Computed values

- PbZrO₃ (space group No. 87): DFT-PBEsol crystal density 6.798 g cm⁻³, mean nearest-neighbor separation 2.023 Å, lattice parameter along the a axis 13.07 Å, c-axis lattice parameter 3.962 Å, average Zr-site bond length (4 nearest neighbors) 2.010 Å; vs measured: PbZrO3 (Pbam): density 8.3 g/cm³
- MgZn2O3 (space group Imm2), at 10 GPa: DFT-PBE volume 11.5 A^3/atom
- CoPtSi₂ (space group No. 6): AM05 DOS within ~0.4 eV of E_F 0.262 states/eV per atom
- ZrMo₂ Laves phase, -0.8% biaxial strain in the (001) plane: PET-OMat-S (machine-learned potential) volume 18.3 A^3/atom; vs measured: unstrained ZrMo2 (Fd-3m): volume 18.15 Å³/atom (diffraction)
- KLiTa2O6 (space group R3m): SevenNet-l3i5 (machine-learned potential) lowest zone-center optical phonon frequency (negative if imaginary) -38.37 cm^-1
- Ba2TiZrO6 (space group P4/mmm), -1% uniaxial strain along [100]: DFT-PBEsol computed E_g^dir 2.312 eV
- antifluorite Mg₂Ge (space group No. 225), at 1.5 GPa: DFT (LDA) volume 20.6 A^3/atom
- ordered PbZr₀.₅Ti₀.₅O₃ (space group No. 38), +1% uniaxial strain along [100]: vdW-DF-C09 directionally averaged hole effective mass (harmonic mean) 0.545 m0
- ordered K₀.₅Na₁.₅Ga₃ (space group No. 107), -3% biaxial strain in the (001) plane: DFT (LDA) average in-plane stress (tensile positive) -3.682 GPa
- Hf₂N (space group No. 136): revPBE DOS within ~0.2 eV of E_F 0.423 states/eV per atom
- MgSnO2 (space group Pm): DFT (LDA) (remark: doubtful: it includes the strain energy of another functional's geometry) formation energy -1.88 eV atom⁻¹
- ordered AlAs₀.₅Sb₀.₅ (space group No. 156): SCAN computed E_g^dir 0.737 eV
- Cu₂O (space group No. 224), +1.5% biaxial strain in the (001) plane: PBE0 computed E_g^dir 2.783 eV; vs measured: unstrained Cu2O (Pn-3m): band gap 2.0 eV (bulk)
- cubic PbHfO₃ (space group No. 221): HSE03 computed E_g^dir 3.339 eV; vs measured: PbHfO3 (perovskite, Pbam): band gap 3.4 eV (optical measurement)
- AuTl₃ (space group No. 223): optB88-vdW formation energy 0.06 eV atom⁻¹
- CuGaW2O8 (space group P2), -3% biaxial strain in the (001) plane: DFT-PBEsol volume 10.3 A^3/atom
- PtPd₃Si₄ (space group No. 6), +3.6% biaxial strain in the (010) plane: DFT-r2SCAN lattice parameter along the a axis 5.780 Å, unit-cell parameter b 3.335 Å, c-axis lattice parameter 6.295 Å, crystal density 8.575 g cm⁻³, mean nearest-neighbor separation 2.461 Å, shortest Si nearest-neighbour distance 2.447 Å
- BaRbFe₄As₄ (space group No. 65), spins alternating (001) planes: DFT (LDA) density of states at the Fermi energy 0.648 states/eV per atom, largest atomic spin magnetic moment 1.007 μB
- Pb2AsTaO6 (space group Amm2), +1% uniaxial strain along [001]: DFT-PBEsol volume 14.7 A^3/atom
- CoPdCu (space group No. 164): MACE-MPA-0 (machine-learned potential) (remark: without LO-TO splitting) ω_max(Γ) 235 cm^-1
- TiVSnS6, sheet, -2% biaxial strain in its plane: DFT-r2SCAN DOS within ~0.2 eV of E_F 0.426 states/eV per atom
- TiIr₃O₈ (space group No. 12), at 2.5 GPa: DFT-PBEsol volume 10.4 A^3/atom
- rock-salt MgS (space group Fm-3m): DFT-PBE ν (Hill average) 0.217, longitudinal wave velocity of the polycrystalline aggregate 7.392 km/s, isotropic aggregate V_S 4.446 km/s, θ_D^el 559.8 K
- ordered Cd₀.₅Zn₀.₅Cl₂, free-standing 2D crystal: PBEsol+D3(BJ) computed electronic band gap 4.42 eV
- Zn₄P₂S (space group No. 123): MACE-MPA-0 (machine-learned potential) formation energy -0.02 eV atom⁻¹
- InGaAlP₃ (space group No. 8): DFT-PBE shortest Ga nearest-neighbour distance 2.384 Å, maximum distance from Ga to its first-shell neighbors 2.408 Å
- BaSnO₃ (space group No. 74): MACE-MPA-0 (machine-learned potential) volume 14.6 A^3/atom; vs measured: BaSnO3 (Pm-3m): volume 13.87 Å³/atom (diffraction)
- BC₂P (space group No. 17), -3.6% uniaxial strain along [100]: GLLB-SC computed electronic band gap 1.11 eV
- ordered Hf₀.₇₅Zr₀.₂₅O₂ (space group No. 115), +2.4% biaxial strain in the (001) plane, other dimensions held: GW (G₀W₀@PBE) computed electronic band gap 5.52 eV
- GaBP₂ (space group No. 156), +1.6% biaxial strain in the (0001) plane, other dimensions held: PET-OMat-S (machine-learned potential) energy relative to the unstrained structure 5.794 meV atom⁻¹, average in-plane stress (tensile positive) 3.505 GPa
- ordered HgS₀.₅Se₀.₅ (space group No. 166): DFT (LDA) θ_D^el 194.6 K
- Hf₅SiN₈ (space group No. 82): PET-OMat-S (machine-learned potential) lowest zone-center optical phonon frequency (negative if imaginary) 14.71 cm^-1